Compound & Symmetry & Functional & Remark & Result & experiment \\
\hline
Ti$_2$FeSbO$_8$ & #12 & r2SCAN+U, with PBEsol+U's ε∞ & - & ω$_{max}$(Γ) with LO–TO splitting 797 cm^-1 & - \\
Cd$_3$K$_2$Te$_4$ & #62 & HSE06 hybrid DFT & - & computed minimum direct band gap 2.36 eV & - \\
ZrN & #194 & r2SCAN meta-GGA & - & lowest principal value of ρ$_e$-ph at 300 K from the r2SCAN functional 18.28 μΩ cm; resistivity anisotropy ρ$_{max}$/ρ$_{min}$ (r2SCAN) 2.63; phonon contribution to the electrical resistivity at 77 K (Ziman formula) 2.13 μΩ cm; temperature coefficient of resistivity (TCR) due to electron-phonon scattering at 300 K, calculated with r2SCAN 0.458 % per K; Drude relaxation time at 300 K (r2SCAN) 29.0 fs; r2SCAN plasma frequency 2.33 eV & ZrN (Fm-3m): plasma energy 7.66 eV (film, 295 K, Drude-Lorentz fit to published optical spectra) \\
PrRbSe$_4$ & #140 & HSE06 hybrid DFT & 4f levels left out & computed minimum direct band gap 2.11 eV & - \\